First-principles data

Formula  Space group  Case  experimental value  Method  Result
B2 RuAl  Pm-3m  -2.4% uniaxial strain along [001]  unstrained RuAl (Pm-3m): resistivity = 14.3 μΩ cm (polycrystal, 300 K, van der Pauw)  PBEsol  300 K lattice-scattering resistivity in the basal plane 6.531 micro-ohm cm; phonon resistivity ρ_ph parallel to c at room temperature 6.292 micro-ohm cm; dimensionless electron–phonon coupling λ_el-ph 0.358; electronic mean free path ℓ at room temperature 9.137 nm
ScRhGaAl4  P4/mmm  -  -  r2SCAN  300 K lattice-scattering resistivity in the basal plane 11.64 micro-ohm cm; phonon resistivity ρ_ph parallel to c at room temperature 18.80 micro-ohm cm; dimensionless electron–phonon coupling λ_el-ph 0.276; electronic mean free path ℓ at room temperature 12.43 nm
Y3Ag2Al  P-3m1, No. 164  -  -  r2SCAN  300 K lattice-scattering resistivity in the basal plane 51.19 micro-ohm cm; phonon resistivity ρ_ph parallel to c at room temperature 79.52 micro-ohm cm; dimensionless electron–phonon coupling λ_el-ph 0.486; electronic mean free path ℓ at room temperature 4.170 nm
LaTiPt2Al  I-4m2  on the lattice of SrTiPt2Al  -  r2SCAN  300 K lattice-scattering resistivity in the basal plane 60.19 micro-ohm cm; phonon resistivity ρ_ph parallel to c at room temperature 276.7 micro-ohm cm; dimensionless electron–phonon coupling λ_el-ph 0.596; electronic mean free path ℓ at room temperature 2.275 nm
PtAuAgIn  P4_2/mmc, No. 131  -  -  r2SCAN  300 K lattice-scattering resistivity in the basal plane 9.900 micro-ohm cm; phonon resistivity ρ_ph parallel to c at room temperature 8.841 micro-ohm cm; dimensionless electron–phonon coupling λ_el-ph 0.373; electronic mean free path ℓ at room temperature 10.72 nm
Mg5Co  P4/mmm  -  -  r2SCAN  300 K lattice-scattering resistivity in the basal plane 6.481 micro-ohm cm; phonon resistivity ρ_ph parallel to c at room temperature 6.263 micro-ohm cm; dimensionless electron–phonon coupling λ_el-ph 0.172; electronic mean free path ℓ at room temperature 22.41 nm
B4N3As  P3m1, No. 156  (0001)-plane biaxial strain: +2.4%  -  r2SCAN  300 K lattice-scattering resistivity in the basal plane 55.73 micro-ohm cm; phonon resistivity ρ_ph parallel to c at room temperature 128.4 micro-ohm cm; electronic mean free path ℓ at room temperature 7.811 nm
Y2CuTe  R3m, No. 160  lattice fixed to that of Y2PdTe  -  PBEsol  300 K lattice-scattering resistivity in the basal plane 95.23 micro-ohm cm; phonon resistivity ρ_ph parallel to c at room temperature 89.89 micro-ohm cm; dimensionless electron–phonon coupling λ_el-ph 0.711; electronic mean free path ℓ at room temperature 2.325 nm